RbAgAu6S4 [Cm] | GGA-PBE | average electron effective mass: 0.37 mₑ
Cd₂MgSeTe₂ [#156] | GGA-PBE | average electron effective mass: 0.08 mₑ
Cd2SnZnO4 [Amm2] | PBE+D3(BJ) (remark: doubtful: the gap is so narrow that the bands may be inverted) | average electron effective mass: 0.60 mₑ
MgGeN2 [P3m1] | PBE+D3(BJ) | average electron effective mass: 0.13 mₑ
BaSrIn2As2 [Pm] | GGA-PBEsol | average electron effective mass: 0.35 mₑ
LaSc₂BiO₆ [#146] | r2SCAN+D3(BJ)-ATM | average electron effective mass: 0.67 mₑ
A-type lanthanum(III) oxide | GGA-PBEsol (remark: doubtful) | average electron effective mass: 1.28 mₑ
magnesium dichloride [#136], +2% (001) biaxial strain, out-of-plane dimension fixed | PBE+D3 | average electron effective mass: 0.36 mₑ
rock-salt strontium monoselenide, +2.4% strain applied along the [001] axis | revPBE (remark: doubtful) | average electron effective mass: 0.39 mₑ
SnGeSi₆O₁₆ [#5], -1% equibiaxial strain in (010) | GGA-PBE | average electron effective mass: 0.76 mₑ
GeSc₂S₂Te₂ [#119] | r²SCAN (remark: doubtful: the gap is so narrow that the bands may be inverted) | average electron effective mass: 0.32 mₑ
GeSi₃O₈ [#143], at 6 gigapascals | GGA-PBEsol | average electron effective mass: 0.59 mₑ
Ca2NF [P-3m1] | LDA | average electron effective mass: 0.36 mₑ
fluorite-type strontium dichloride, +1% equibiaxial strain in (001) | GGA-PBE | average electron effective mass: 0.39 mₑ
titania [#225], at the lattice parameters of ZrO₂ | GGA-PBEsol | average electron effective mass: 0.89 mₑ; vs experimental value: unstrained TiO2 (anatase, I41/amd): electron mass 1 m_e (smallest effective mass, slightly oxygen-deficient)
BaNCTeCl [#11], +2.4% (100) biaxial strain, out-of-plane dimension fixed | mBJ | average electron effective mass: 2.23 mₑ
InScO3 [P3m1], -1.2% biaxial strain in the (11-20) plane | GGA-PBEsol | average electron effective mass: 0.36 mₑ
B₄P₂AsSb [#25] | r²SCAN | average electron effective mass: 0.30 mₑ
SrAl2ZrO6 [R32] | vdW-DF-C09 | average electron effective mass: 1.42 mₑ
Cu₂InGaO₄ [#164] | r²SCAN | average electron effective mass: 0.48 mₑ
yttrium orthoniobate [#65] | LAK | average electron effective mass: 0.94 mₑ
Mg₃ZnO₄ [#47], shear strain of +1.12% between the [001] and [100] directions | GGA-PBE | average electron effective mass: 0.30 mₑ
Mg₃Cd₃SeTe₅ [#156], +3.6% equibiaxial strain in (10-10) | GLLB-SC | average electron effective mass: 0.16 mₑ
ScInN₂ [#166] | GGA-PBEsol | average electron effective mass: 0.65 mₑ
YLuSi2O7 [C2] | r²SCAN | average electron effective mass: 0.52 mₑ
ScPb₂BiO₆ [#225], at the lattice parameters of ScPb₂TaO₆ | LDA | average electron effective mass: 0.35 mₑ
scandium orthoaluminate [#155] | r²SCAN | average electron effective mass: 2.02 mₑ
bismuthyl bromide [#62] | GGA-PBEsol | average electron effective mass: 0.58 mₑ
Sc₂GaAlO₆ [#8] | LDA | average electron effective mass: 0.60 mₑ
Zr₃TiO₈ [#38], at 12 gigapascals | mBJ (remark: doubtful) | average electron effective mass: 1.79 mₑ
BaPbZr₂O₆ [#38], at 6 gigapascals | SCAN (remark: doubtful) | average electron effective mass: 0.96 mₑ
copper indium disulfide [#194] | PBEsol+U | average electron effective mass: 0.19 mₑ; vs experimental value: CuInS2 (I-42d): electron mass 0.16 m_e